Simulation summary

compound & symmetry & system & experiment & theory & remark & formation energy from the elements [eV atom⁻¹] \\
\hline
NbZrC$_2$ & P4/nmm & 2/2 superlattice & - & PBE+SOC & doubtful: it includes the strain energy of another functional's geometry & -0.8 \\
AlCu & P-6m2 & - & AlCu (C2/m): formation enthalpy -0.212 eV/atom (298 K) & RPBE & - & -0.1 \\
Mo$_2$NbTa & Fm-3m & - & - & PBEsol & - & -0.2 \\
CuMo & P4/mmm & - & - & r²SCAN & - & 0.2 \\
PtSnO2 & R-3m & - & - & PBEsol & - & -0.7 \\
L12 SnPt$_3$ & Pm-3m & - & formation enthalpy -200 kJ/mol, or -0.52 eV per atom (give or take 0.022, at 298 K, by direct calorimetry) & PET-OMAD-S (machine-learned potential) & - & -0.4 \\
Sn$_2$Ni$_3$O$_2$ & R-3m & - & - & PBEsol & - & -0.5 \\
half-Heusler PdTiGe & - & - & - & PET-OMat-S+D3(BJ) (machine-learned potential) & - & -0.6 \\
ZnHgAs & F-43m & - & - & PET-OMat-S (machine-learned potential) & - & 0.2 \\
Pd$_2$Si (palladium silicide) & Fm-3m & - & Pd2Si (P-62m): formation enthalpy -0.828 eV/atom (298 K) & PBEsol & - & -0.7 \\
hexagonal vanadium diboride & - & - & formation enthalpy -212.1 kJ/mol (298 K, solute-solvent drop calorimetry) & r²SCAN & - & -0.8 \\
HfZrCSi & P4/mmm & - & - & PBEsol & - & -0.4 \\